Calculated properties

Within DFT (PBEsol), KBO2 [C2/m] is found to have a highest zone-centre vibration of the computed cell of 1228 cm⁻¹.
wurtzite BP was studied in HSE06 hybrid DFT, where its highest zone-centre vibration of the computed cell equals 839.0 cm⁻¹.
Within r2SCAN meta-GGA, Ba2BiBr [C2/m] is found to have a highest zone-centre vibration of the computed cell of 103.5 cm⁻¹.
K2ThBr6 [P-31m] was studied in r2SCAN+D3(BJ), where its highest zone-centre vibration of the computed cell equals 177.2 cm⁻¹.
Within r2SCAN meta-GGA, Li2PbGeS4 [I-42m] is found to have a highest zone-centre vibration of the computed cell of 390.8 cm⁻¹.
Within r2SCAN meta-GGA, β-SrBr2 is found to have a highest zone-centre vibration of the computed cell of 136.6 cm⁻¹.
CuHg2GaTeS3 [P1] was studied in r2SCAN meta-GGA, where its highest zone-centre vibration of the computed cell equals 325.7 cm⁻¹ and its energy of mixing from CuHg2GaTe4 and CuHg2GaS4 in the I-4 structure equals 23.09 meV/atom.
MoPt5 [P2/m] was studied in PET-OMAD-S (machine-learned potential), where its highest zone-centre vibration of the computed cell equals 207.2 cm⁻¹.
Within HSE06 hybrid DFT, Cd3HgZn2TeSe5 [Cm] is found to have a highest zone-centre vibration of the computed cell of 206.4 cm⁻¹ and an energy of mixing from Cd3HgZn2Te6 and Cd3HgZn2Se6 in the Cm structure of 8.227 meV/atom.
RbFeSe2 [C2/c] ((010) biaxial strain, ε = +0.8%) was studied in HSE06 hybrid DFT, where its highest zone-centre vibration of the computed cell equals 300.3 cm⁻¹, its largest spin moment on one atom equals 3.744 μB, its energy relative to the unstrained cell equals 0.483 meV/atom and its mean in-plane stress, positive in tension equals 0.305 GPa. Experiment gives unstrained RbFeSe2 (C2/c) an ordered moment of 2.66 μB (powder, for Fe, neutron diffraction).
Within MEAM (force field), Mn2FeNi [Pmm2] is found to have a highest zone-centre vibration of the computed cell of 249.8 cm⁻¹ and an energy of mixing from MnFe and MnNi in the Pmmn structure of -17.16 meV/atom.
Within vdW-DF3-opt2, 2H-SiGe is found to have a highest zone-centre vibration of the computed cell of 403.1 cm⁻¹.
Within DFT-LDA, Cs2InGaSe4 [C2] is found to have a highest zone-centre vibration of the computed cell of 265.2 cm⁻¹ and an energy of mixing from CsGaSe2 and CsInSe2 in the C2/c structure of 4.524 meV/atom.
Within r2SCAN meta-GGA, Sr2As [I4/mmm] is found to have a highest zone-centre vibration of the computed cell of 171.8 cm⁻¹.
YBiV2O8 [I-4m2] was studied in DFT (PBEsol), where its highest zone-centre vibration of the computed cell equals 878.2 cm⁻¹ and its energy of mixing from YVO4 and BiVO4 in the I41/amd structure equals 5.321 meV/atom.
SbPSSe2 [Cm] was studied in rVV10, where its highest zone-centre vibration of the computed cell equals 340.5 cm⁻¹.
Within MACE-MPA-0 (machine-learned potential), Y2ZrScP2 [Immm] is found to have a highest zone-centre vibration of the computed cell of 250.7 cm⁻¹ and an energy of mixing from YScP and YZrP in the I4/mmm structure of 9.026 meV/atom.
Y2CO [R-3m] was studied in r2SCAN meta-GGA, where its highest zone-centre vibration of the computed cell equals 575.0 cm⁻¹.
SrO [P63/mmc] was studied in DFT (PBEsol), where its highest zone-centre vibration of the computed cell equals 469.4 cm⁻¹.
LiVS3 [P1] was studied in r2SCAN meta-GGA, where its highest zone-centre vibration of the computed cell equals 555.2 cm⁻¹.
Within PET-MAD-S 1.6 (machine-learned potential), CaRu2GeP [Fmm2] is found to have a highest zone-centre vibration of the computed cell of 364.9 cm⁻¹.
Within DFT (PBEsol), Sc2Au2SnGe [P-4m2] is found to have a highest zone-centre vibration of the computed cell of 257.7 cm⁻¹ and an energy of mixing from ScAuSn and ScAuGe in the F-43m structure of 13.25 meV/atom.
RbCs2K2F5 [C2/m] was studied in DFT (PBEsol), where its highest zone-centre vibration of the computed cell equals 243.8 cm⁻¹ and its energy of mixing from RbK4F5 and RbCs4F5 in the C2/m structure equals 14.31 meV/atom.
Within DFT (PBEsol), Sr3Ga2As4 [C2/c] is found to have a highest zone-centre vibration of the computed cell of 237.6 cm⁻¹.
BaSr2V2O8 [R3m] was studied in PET-MAD-S 1.6 (machine-learned potential), where its highest zone-centre vibration of the computed cell equals 893.4 cm⁻¹.
Within PET-OMat-S+D3(BJ) (machine-learned potential), TiVBr6 [P-31m] (with the lattice vectors of HfVBr6) is found to have a highest zone-centre vibration of the computed cell of 282.2 cm⁻¹.
CsInS2 [C2/c] was studied in r2SCAN meta-GGA, where its highest zone-centre vibration of the computed cell equals 343.0 cm⁻¹.
Within r2SCAN meta-GGA, CdInGaSiO6 [R3] is found to have a highest zone-centre vibration of the computed cell of 724.6 cm⁻¹ and an energy of mixing from CdIn2SiO6 and CdGa2SiO6 in the R3 structure of -22.18 meV/atom.
Within PET-MAD-S 1.6 (machine-learned potential), Au6TaNbS8 [P-4m2] is found to have a highest zone-centre vibration of the computed cell of 391.8 cm⁻¹.
Within DFT (PBEsol), Al3InN2PAs [P1] is found to have a highest zone-centre vibration of the computed cell of 638.7 cm⁻¹ and an energy of mixing from In4N2PAs and Al4N2PAs in the I-4 structure of -3.655 meV/atom.
CaMg2VO4 [Cmmm] was studied in HSE06 hybrid DFT (remark: not the ground state), where its highest zone-centre vibration of the computed cell equals 587.7 cm⁻¹, its largest spin moment on one atom equals 2.380 μB and its energy of mixing from Mg3VO4 and Ca3VO4 in the Cmmm structure equals 70.47 meV/atom.
Cs2KH6N3 [Cm] was studied in r2SCAN meta-GGA, where its highest zone-centre vibration of the computed cell equals 3448 cm⁻¹.